Mg2CdZnTe4 (Amm2) by r2SCAN => ε_s 9
CsNaPH (P3m1), at a pressure of 2 GPa by r2SCAN => ε_s 8
Na2InGaS4 (I-4), same cell size and shape as Na2InGaSe4 by PBEsol => ε_s 11
Sr2AlNbO6 (Fm-3m) by r2SCAN+D3(BJ)-ATM => ε_s 25 [experiment: static permittivity 19 (ceramic, at 8.3 GHz, sintered in oxygen)]
Au2SiS3 (Cmc21) by r2SCAN+D3(BJ)-ATM => ε_s 7
GaB4As4Sb (I-4) by PBEsol => ε_s 12
Cu2ScAlSe4 (I-42m), +1% equibiaxial strain in (001) by r2SCAN => ε_s 10
Zn2ZrO4 (C2/m) by PBEsol => ε_s 18
Hf3SnO8 (I-42m) by r2SCAN+D3(BJ)-ATM => ε_s 90 [experiment: Hf3SnO8 (alloy, Pbcn): static permittivity 13 (dielectric measurement)]
α-PbO2-type SnO2 (Pbcn), +2.4% biaxial strain in the (001) plane by r2SCAN => ε_s 12 [experiment: unstrained SnO2 (cassiterite, P42/mnm): static permittivity 14 (natural mineral, dielectric-liquid separation method)]
MgZnTe2 (P-4m2), -0.75% biaxial strain in the (001) plane by PBEsol => ε_s 10
BaIn2TeSe3 (C2), -2% equibiaxial strain in (100) by PBEsol => ε_s 13
RbBrCl2 (P63/mmc) by PBEsol => ε_s 6
Na2YBiTe4 (P2/m), -2% equibiaxial strain in (100) by PBEsol => ε_s 22
CaMg2Se3 (Immm) by PBEsol => ε_s 18
Y2OSeF2 (R-3m) by PBEsol => ε_s 15
Rb3YBr6 (R-3) by r2SCAN => ε_s 6
Mg2Zn2S3Te (Amm2), under uniaxial strain of -3.6% in the [010] direction by PBEsol (remark: doubtful) => ε_s 9
BaZnOTe (P63mc) by r2SCAN+D3(BJ) => ε_s 11
MgBe2ZnSe4 (P-42m) by r2SCAN => ε_s 8
Sn2GeSiO8 (C2/m) by r2SCAN => ε_s 13
Be5S4Te (I-4m2) by LDA => ε_s 8
BaMg2As2O8 (R-3), at a pressure of 4.5 GPa by PBEsol => ε_s 9
RbBa2TaO5 (Immm) by r2SCAN+D3(BJ) => ε_s 30
MgCd2ZnS4 (Pm) by r2SCAN+D4 => ε_s 8
Cs2MgCdBr6 (Fm-3m) by PBEsol => ε_s 13
Cd4SnSiO8 (F-43m) by PBEsol (remark: doubtful) => ε_s 13
CaZn2WO6 (R3) by r2SCAN+D3(BJ) => ε_s 20
ZnCdAt4 (I-4), 1 + 1 superlattice by r2SCAN => ε_s 7
Mg2ScNbO6 (C2/m) by PBEsol => ε_s 159
Cs2La2SSe3 (P3m1) by r2SCAN => ε_s 12
SrSnF6 (P312) by PBEsol => ε_s 6